{"formula": "Al₂CS", "sg": "P-3m1", "case": "temperature: 300", "xc": "HSE06+D3", "maximum directional lattice thermal conductivity κ_lat at T = 300 K (BTE with HSE06 force constants) [W/m-K]": 117.07, "average isotopically pure lattice thermal conductivity at 300 K (BTE, HSE06) [W/m-K]": 81.38, "proportion of heat-carrying phonon scattering due to 4-phonon interactions at 300 K (Peierls-Boltzmann equation, HSE06 hybrid functional) [%]": 3.6, "κ-weighted median phonon MFP (HSE06, BTE, 300 K) [nm]": 327.2, "a-axis lattice thermal conductivity at 300 K (BTE, HSE06) [W/m-K]": 117.07, "bb component of the lattice thermal conductivity tensor at 300 K (BTE with HSE06 force constants) [W/m-K]": 117.07}
{"formula": "YZr₂N₃", "sg": "P-3m1", "xc": "r²SCAN", "heat of formation [eV atom⁻¹]": -1.96}
{"formula": "Cu₃Nb₇O₁₉", "sg": "P6₃/m", "xc": "HSE", "calculated direct gap Eg^dir [eV]": 1.89, "calculated electronic band gap Eg with SOC included [eV]": 1.71}
{"formula": "Mg3ZnTe4", "sg": "P-43m", "xc": "r²SCAN", "volumetric mass density [g/cc]": 4.15, "formation energy with respect to competing phases [meV atom⁻¹]": 15, "E_coh per atom [eV atom⁻¹]": 2.88}
{"formula": "AgGeAs", "sg": "C2", "xc": "Boltzmann equation in r2SCAN+rVV10", "r2SCAN BTE coherent share of κ_lat at 300 K [%]": 1.14, "⟨Γ/ω⟩ (phonon BTE, r2SCAN, 300 K) [%]": 0.88}
{"formula": "Pb₂TiO₄", "sg": "Pnma", "xc": "HSE06, of the electrons alone, at long wavelengths", "Δn": 0.090, "refractive index n": 2.111}
{"formula": "DyPSe₄", "sg": "P-1", "xc": "Boltzmann equation in the hybrid HSE06+D3", "remark": "relaxed again to a c axis 16% shorter than its try's", "lattice thermal conductivity anisotropy ratio κ_max/κ_min at 300 K (BTE, HSE06)": 2.30, "κC/(κP + κC) at 300 K (phonon BTE, HSE06) [%]": 5.66, "mean frequency-normalised phonon linewidth at 300 K from HSE06 Boltzmann transport [%]": 1.62, "lowest principal lattice thermal conductivity κ_lat at T = 300 K with the HSE06 hybrid functional [W/m-K]": 0.96, "mean phonon thermal conductivity at 300 K from Boltzmann transport with the HSE06 hybrid functional [W/m-K]": 1.66}
{"formula": "K₂Zn₃SiAs₄", "sg": "C222", "case": "temperature: 300, mass of: K, mass: 5.4", "xc": "Boltzmann equation in r2SCAN, with K's mass set to 5.4", "Tr(κph)/3 at T = 300 K from the phonon Boltzmann equation at the r2SCAN level, with one atomic species assigned a different mass [W/m-K]": 2.00, "lattice thermal conductivity along the most conductive direction at 300 K (BTE, r2SCAN, atomic mass of one element changed) [W/m-K]": 2.61, "smallest principal component of the lattice thermal conductivity tensor at 300 K from the Boltzmann transport equation with r²SCAN and a modified mass for one element [W/m-K]": 0.81, "ratio of κph along the most conductive direction to that along the least conductive at 300 K with one element assigned a different mass (Boltzmann transport, r²SCAN meta-GGA)": 3.21, "r2SCAN BTE isotope-pure κph at T = 300 K, averaged over directions, with one element assigned a different mass [W/m-K]": 2.01, "average phonon linewidth-to-frequency ratio at 300 K from the r2SCAN Boltzmann transport equation with the mass of one element modified [%]": 4.42}
{"formula": "Na₂Pb(BO₃)₂", "sg": "R-3", "xc": "HSE", "calculated energy gap [eV]": 3.18}
{"formula": "Cu2MoO5", "sg": "C2/m", "xc": "r²SCAN", "heat of formation [eV atom⁻¹]": -1.40}
{"formula": "MgSiAsP", "sg": "Cc", "case": "temperature: 300", "xc": "r2SCAN+rVV10", "lattice thermal conductivity κL in the c direction at 300 K from the phonon BTE with the r2SCAN functional [W/m-K]": 17.64}
{"formula": "MnPd₃O₆", "sg": "Cmmm", "xc": "r2SCAN+U", "calculated direct gap Eg^dir [eV]": 0.38}
{"formula": "Pt₄Au₅", "sg": "I4/mmm", "case": "(411) slab", "xc": "r2SCAN+rVV10", "electron work function [eV]": 5.49}
{"formula": "CaMg₂H₆", "sg": "P4/mmm", "xc": "HSE", "HSE06 frequency of the strongest IR mode [1/cm]": 583, "IR intensity of the strongest mode (HSE06) [km/mol per formula unit]": 7489, "total IR intensity per unit volume (HSE06) [km/mol per Å³]": 159.25, "strongest IR line intensity normalized to the sum of all IR intensities, calculated with HSE06 [%]": 44, "HSE06 maximum zone-center phonon frequency without the non-analytical term correction [1/cm]": 1775}
{"formula": "BaGe", "sg": "Cmcm", "xc": "r²SCAN", "middle principal plasma frequency normalised by the highest": 0.69, "solar absorptance of a flat surface [%]": 60, "daylight transmittance at a film thickness of 10 nm [%]": 32.7, "−ε1/ε2 at 555 nm": 0.00, "555 nm reflectivity [%]": 40, "variation of reflectance R with polarisation at 555 nm [points]": 18}
{"formula": "Ca₃Cu₄Zn₄", "sg": "I-43m", "case": "(211) slab", "xc": "r²SCAN", "specific surface energy [J m⁻²]": 1.07}
{"formula": "Na₃Mg₂Sn", "sg": "I4₁/amd", "case": "treated as non-magnetic", "xc": "r²SCAN", "K0 [GPa]": 25}
{"formula": "ScZrGe₄", "sg": "Amm2", "xc": "r²SCAN", "heat of formation [eV atom⁻¹]": -0.61}
{"formula": "rock-salt mercury(II) telluride", "sg": "Fm-3m", "measured": "HgTe (F-43m): volume 33.85 Å³/atom (diffraction)", "xc": "r2SCAN+rVV10", "V/N [Å^3/atom]": 27.6}
{"formula": "Ag₂HgSnTe₄", "sg": "I-42m", "xc": "r2SCAN, with independent particles", "film extinction coefficient at 365 nm": 1.64, "optical constant n of the film at a wavelength of 365 nm": 3.01}
{"formula": "ZnSiBi₂", "sg": "P-4m2", "xc": "r2SCAN+rVV10", "volumetric mass density [g/cc]": 7.05, "formation energy with respect to competing phases [meV atom⁻¹]": 251, "E_coh per atom [eV atom⁻¹]": 2.65, "DOS(EF) [per eV per atom]": 0.10}
{"formula": "HfBi2H", "sg": "R3m", "xc": "optB86b-vdW", "exfoliation energy normalised by in-plane area [meV Å⁻²]": 24.9}
{"formula": "SrAs₂P", "sg": "C2/m", "xc": "Boltzmann equation in r2SCAN+rVV10", "r2SCAN BTE coherent share of κ_lat at 300 K [%]": 3.00, "⟨Γ/ω⟩ (phonon BTE, r2SCAN, 300 K) [%]": 1.60}
{"formula": "BaMg₅O₆", "sg": "C2/m", "xc": "r²SCAN", "calculated energy gap [eV]": 4.14}